Computed values

When GeSi₂ [P3̄m1] (ε_biax = -1% in the (0001) plane) is calculated with PBEsol (remark: without LO-TO splitting), the top optical phonon is 493 cm⁻¹.
When Au₂Cl₃P₃Ta₂ [Amm2] is calculated with MACE-MPA-0 (machine-learned potential) (remark: without LO-TO splitting), the top optical phonon is 338 cm⁻¹.
We ran rev-vdW-DF2 on HfTiS4 [P3m1] (remark: without LO-TO splitting) and found that its top optical phonon is 347 cm⁻¹.
When ordered Sc₀.₅Ga₀.₅N [P4/mmm] (keeping the ScAlN₂ lattice) is calculated with PBE (remark: without LO-TO splitting), the top optical phonon is 592 cm⁻¹.
We ran SevenNet-0 (machine-learned potential) on pyrochlore Hf₂O₇Y₂ (pressurized to 4 GPa) (remark: without LO-TO splitting) and found that its top optical phonon is 798 cm⁻¹.
We ran PET-OMat-S (machine-learned potential) on BePPr₃S₄ [P4̄3m] (remark: without LO-TO splitting) and found that its top optical phonon is 550 cm⁻¹.
We ran PBE+D4 on β-O₂Sb [C2/c] (remark: without LO-TO splitting) and found that its top optical phonon is 695 cm⁻¹.
When MgSe₃Zn₂ [Imm2] is calculated with SevenNet-l3i5 (machine-learned potential) (remark: without LO-TO splitting), the top optical phonon is 275 cm⁻¹.
We ran GFN1-xTB (tight binding) on ordered Si₀.₅Ge₀.₅ [P3m1] (-1.5% strain along [11̄00], no Poisson relaxation) (remark: without LO-TO splitting) and found that its top optical phonon is 395 cm⁻¹. As measured, Si0.5Ge0.5 (diamond-type random alloy, Fd-3m) has a highest zone-centre phonon of 490 cm⁻¹ (film, 300 K, Raman scattering).
When GeHfO₈Si₂ [C2/m] is calculated with PBEsol (remark: without LO-TO splitting), the top optical phonon is 862 cm⁻¹.
We ran MACE-MPA-0+D3(BJ) (machine-learned potential) on ordered MgS₀.₅Te₀.₅ [P3m1] (+2% (112̄0) biaxial strain, out-of-plane dimension fixed) (remark: without LO-TO splitting) and found that its top optical phonon is 319 cm⁻¹.
When GaN₄Sc₂Y [C2/m] is calculated with MACE-MPA-0 (machine-learned potential) (remark: without LO-TO splitting), the top optical phonon is 679 cm⁻¹.
When AsPPbZn [P3m1] is calculated with MACE-MPA-0 (machine-learned potential) (remark: without LO-TO splitting), the top optical phonon is 291 cm⁻¹.
We ran LDA on GaN (uniaxial strain ∥ [11̄00]: +2%) (remark: without LO-TO splitting) and found that its top optical phonon is 714 cm⁻¹. Experiment gives unstrained GaN (P63mc) a highest zone-centre phonon of 692 cm⁻¹ (300 K, inelastic x-ray scattering).
When Ba₃Hf₂O₉Zr [P4/mmm] is calculated with SevenNet-0 (machine-learned potential) (remark: without LO-TO splitting), the top optical phonon is 717 cm⁻¹.
When B2 AgMg [Pm-3m] (on the lattice of AgCd) is calculated with LDA (remark: without LO-TO splitting), the top optical phonon is 205 cm⁻¹.